Simulation summary

Crystal & Space group & System & Functional & Remark & Result & experimental value \\
\hline
TaTiPb$_{2}$O$_{6}$ & P4/mmm, No. 123 & uniaxially strained by +1% along [100] & LDA & doubtful & magnetization M 0.00 μB per atom & - \\
TiHfPb$_{2}$O$_{6}$ & P4/mmm, No. 123 & P = 5 GPa & GGA-PBE & - & lattice constant a 4.044 Å; unit-cell parameter c 8.003 Å; D$_{calc}$ 9.350 g/cm³; nearest-neighbor distance averaged over all atoms 2.142 Å & - \\
W$_{3}$TiC$_{2}$N$_{2}$ & P3m1, No. 156 & - & PET-OMAD-S (machine-learned potential) & without LO-TO splitting & ω$_{max}$(Γ) 722 1/cm & - \\
NbAlB4 & Pmmm & - & PET-OMat-S (machine-learned potential) & without LO-TO splitting & ω$_{max}$(Γ) 944 1/cm & - \\
VZr$_{2}$ & P$\bar{6}$m2, No. 187 & in the unit cell of Ti$_{2}$V & GGA-PBEsol & - & density of states within about 0.2 eV of the Fermi energy 1.087 states/eV per atom; ⟨v$_{F}$⟩ 3.110 10⁵ m/s & - \\
ScGe$_{2}$SbTe$_{5}$ & P3m1, No. 156 & biaxial ε$_{∥}$ = +2.4%, (0001) plane & LDA & doubtful: the gap is so narrow that the bands may be inverted & m$_{h}$* (harmonic average over directions) 0.081 m0 & - \\
Sb$_{2}$CoAlO$_{6}$ & Pmm2, No. 25 & - & rev-vdW-DF2 & - & magnetization M 0.40 μB per atom & - \\
Rb5Cl3Br2 & Immm & +1% biaxial strain in the (001) plane & GGA-PBEsol & - & effective mass of electrons 0.40 m0 & - \\
rock-salt CsCl & Fm-3m & - & WC & without LO-TO splitting & ω$_{max}$(Γ) 95 1/cm & CsCl (Pm-3m): highest zone-centre phonon = 101 cm⁻¹ (film, far-infrared transmission) \\
Cr$_{2}$Ti$_{5}$N$_{7}$ & C2/m, No. 12 & C2/m ordering, 38% unlike pairs & GGA-PBEsol & - & atomic volume 9.0 Å³ per atom & - \\
SnZrPb$_{2}$O$_{6}$ & Cm, No. 8 & - & GGA-PBE & - & incompressibility 116 GPa & - \\
ZrO$_{2}$ & P4$_{2}$/nmc, No. 137 & (110) in-plane biaxial strain of +1.5%, no out-of-plane cell relaxation & GW (G0W0 from PBE) & - & calculated E$_{gap}$ 5.43 eV & unstrained ZrO2 (tetragonal, P42/nmc): band gap = 5.8 eV \\
Sn$_{8}$HgAu & C222, No. 21 & +1.6% strain along the [100] axis, no transverse cell relaxation & GGA-PBE & - & nearest-neighbor distance averaged over all atoms 2.941 Å; minimum distance from Hg to its nearest neighbors 3.026 Å; maximum first-shell Hg–neighbour separation r$_{max}$ 3.119 Å & - \\
KNbO3 & P4mm & - & r²SCAN+D3(BJ) & - & atomic volume 12.8 Å³ per atom & volume = 12.98 Å³/atom (diffraction) \\
YScSb4 & Amm2 & - & GGA-PBE & - & atomic volume 26.1 Å³ per atom & - \\
AgNaF$_{2}$ & P4/mmm, No. 123 & - & PET-MAD-S 1.6 (machine-learned potential) & - & arithmetic mean of the Voigt and Reuss shear moduli 13.93 GPa; VRH-averaged elastic modulus E 38.80 GPa; C11 74.20 GPa; C12 64.31 GPa; C13 40.40 GPa; C33 102.8 GPa & - \\
PbSi$_{3}$C$_{2}$Ge$_{2}$ & Cm, No. 8 & biaxial ε$_{∥}$ = -0.5%, (001) plane & GGA-PBEsol & - & lattice constant a 10.90 Å; unit-cell parameter b 3.065 Å; unit-cell parameter c 8.641 Å; D$_{calc}$ 5.389 g/cm³; nearest-neighbor distance averaged over all atoms 2.096 Å; minimum distance from Si to its nearest neighbors 1.835 Å & - \\
ZnMgSSe & P3m1, No. 156 & biaxial ε$_{∥}$ = +3%, (0001) plane & PET-OMAD-S (machine-learned potential) & - & atomic volume 23.3 Å³ per atom & - \\
W & Im$\bar{3}$m, No. 229 & - & GGA-PBE & - & D$_{calc}$ 18.95 g/cm³; nearest-neighbor distance averaged over all atoms 2.756 Å; lattice constant a 3.182 Å; average of the 8 shortest interatomic distances from the W site 2.756 Å & density = 19.3 g/cm³ (bcc, wire), a = 3.158 Å (bcc, 293 K) \\
α-NaOH & - & initial space group P21/m & SevenNet-l3i5+D3(BJ) (machine-learned potential) & - & atomic volume 10.5 Å³ per atom & NaOH (P21/m): volume = 10.98 Å³/atom (diffraction) \\
Hg$_{2}$CdMgTe$_{4}$ & Pmm2, No. 25 & uniaxially strained by -1.5% along [001] & GGA-PBE & - & energy difference ΔE with respect to the unstrained lattice 0.558 meV per atom; uniaxial stress σ (positive in tension) -0.310 GPa & - \\
NbTiS$_{3}$Te & P3m1, No. 156 & - & GGA-PBE & doubtful: it includes the strain energy of another functional's geometry & ΔH$_{f}$ -1.00 eV per atom & - \\
Na3SbAs2Cl2 & Fmm2 & at 3 GPa & GGA-PBEsol & doubtful & density of states within about 0.2 eV of the Fermi energy 0.358 states/eV per atom & - \\
Mg$_{3}$SeTe$_{2}$ & P$\bar{6}$m2, No. 187 & - & LDA & - & effective mass of electrons 0.34 m0 & - \\